tetragonal pentamolybdenum trisilicide (#140) was studied in SCAN, where its lattice parameter a equals 9.609 Å and its cell length c equals 4.891 Å. Experimentally, Mo5Si3 (I4/mcm) has a = 9.62, c = 4.9 Å (pure, not carbon-stabilised).

Within PBE, EuO (Fm-3m) is found to have a formation energy of -2.79 eV/atom. Experiment gives it a formation enthalpy of -607.1 kJ/mol (powder, 298 K, solution microcalorimetry in HCl).

Within PBE0, the lanthanum silicide La5Si3 (#140) is found to have a magnetic moment of 0.00 Bohr magnetons per atom.

Within r²SCAN+rVV10, rock-salt calcium monoselenide (#225) is found to have a formation energy of -2.34 eV/atom. In the lab, it shows a formation enthalpy of -368.2 kJ/mol, or -1.908 eV/atom (single crystal, 298 K).

TiAu2 intermetallic (#139) was studied in HSEsol, where its formation energy equals -0.48 eV/atom.

terbium tetraboride (#127) was studied in optB86b-vdW, where its cell volume per atom equals 10.1 Å3/atom. Measurements on it find a volume of 10.25 Å³/atom (diffraction).

Within r²SCAN+D4, the barium samarium indium selenide Ba2SmInSe5 (#36) (remark: 4f levels left out) is found to have a computed min. direct gap of 1.56 eV.

zinc-blende HgSe (F-43m) was studied in r2SCAN, where its atomisation energy per atom equals 1.75 eV/atom. As measured, it has a cohesive energy of 344 kJ/mol (heats of formation).

Within rev-vdW-DF2, Nb2CAs MAX phase is found to have a cell volume per atom of 14.3 Å3/atom.

Within r2SCAN, CeRhIn5 intermetallic (#123) is found to have a site-resolved spin magnetic moment of Ce of 0.95 μB. In the lab, it shows an ordered moment of 0.75 μB (for Ce).

Within rev-vdW-DF2, the iron germanide Fe2Ge3 (#116) is found to have a magnetic moment of 0.00 Bohr magnetons per atom.

niobium iron antimonide (#216) was studied in BLYP, where its modulus of elasticity in shear (isotropic) equals 67.8 GPa, its isotropic Young's modulus equals 176 GPa, its Poisson's ratio (polycrystalline average) equals 0.298, its elastic tensor component C11 equals 269 GPa, its elastic tensor component C12 equals 82.9 GPa and its elastic tensor component C13 equals 82.9 GPa.